Formula	Symmetry	System	Theory	Remark	Result	lab value
tetragonal NiPtAl2	I-4m2, #119	-	r²SCAN+rVV10	-	mean density of states in a window of roughly ±0.2 eV centred on E_F 0.226 states/eV per atom; mean carrier speed at the Fermi energy 8.160 10⁵ m/s	-
orthorhombic ordered CaMgAu2Al0.5Ga0.5	C222, #21	(010) in-plane biaxial strain of -4.5%	MVS	doubtful	mean density of states in a window of roughly ±0.2 eV centred on E_F 0.399 states/eV per atom	-
KIrS2	R-3m	-	GGA-PBEsol	-	static dielectric constant ε_0 11	-
orthorhombic BaAl2Se2Te2	Cccm, #66	+2% uniaxial deformation along [100], cell otherwise fixed	r²SCAN	-	theoretical direct band gap 2.918 eV	-
β-cristobalite silicon(IV) oxide	I-42d, #122	-	GGA-PBEsol	-	G_Hill 28.30 GPa; Hill-averaged Young's modulus 59.07 GPa; energy relative to the P41212 phase -2.43 meV/atom; longitudinal sound velocity v_l (polycrystalline) 5.228 km s⁻¹; speed of sound (shear waves, polycrystal) 3.612 km s⁻¹	SiO2 (amorphous): Young's modulus 70 GPa (bulk), transverse speed of sound 3.78 km/s (290 K); SiO2 (amorphous, fused quartz): shear modulus 31 GPa (293 K); SiO2 (α-quartz, P3121): longitudinal speed of sound 6.05 km/s (298 K)
orthorhombic Pt3Pd3Ag3CdIn2	Cmm2, #35	-	r²SCAN	-	min. optical phonon freq. at Γ (imag. as negative) 63.39 cm-1	-
tetragonal HfRuGa5	P4/mmm, #123	-	vdW-DF3-opt1	-	E_f -0.4 eV atom⁻¹	-
orthorhombic CsH2I	Pmmn, #59	-	HSE	-	theoretical E_g 5.5 eV	-
orthorhombic Ti6Nb2VZn3	Cmmm, #65	(001) in-plane biaxial strain of +2.4%	r²SCAN	-	d_max from V to its first coordination shell 3.279 Å; out-of-plane strain ε_⊥ for the (001) orientation -3.085 %	-
orthorhombic dimagnesium silicate	Cmc21, #36	at 20 GPa	rigid-ion Morse (force field)	-	volume 8 Å3/atom	Mg2SiO4 (Pnma) at ambient pressure: volume 10.36 Å³/atom (295 K, diffraction)
Zr4AuGaN2	P-6m2	-	r²SCAN	-	volume 16 Å3/atom	-
tetragonal Ta6W4CuRh	I4/mmm, #139	-	r²SCAN	-	E_f -0.1 eV atom⁻¹	-